Calculated properties

According to r2SCAN, Nb8Fe7IrSb8 (#160) (remark: the magnetic order is undecided) has a total magnetic moment per atom of 0.00 Bohr magnetons per atom.
At the r2SCAN level, AlSeF7 (Cc) shows a total magnetic moment per atom of 0.00 Bohr magnetons per atom.
According to the learned potential PET-MAD, at its own relaxed structure and not DFT's, NaCl-type SnSe has a volume after relaxation with a machine learning potential of 27.39 Å³/atom, a formation energy from a machine learning potential at its own optimized geometries of -0.419 eV atom⁻¹ and a formation energy with respect to competing phases, with relaxations and energies from the same ML interatomic potential of 35 meV per atom. In experiments on it, the volume is 27.27 Å³/atom (diffraction). In experiments on SnSe (Pnma), the formation enthalpy is -21.5 kcal/mol (298 K).
At the r2SCAN+U level, MnFeO3 (#73) shows a G of 81 GPa and a Young's modulus of elasticity of 212 GPa.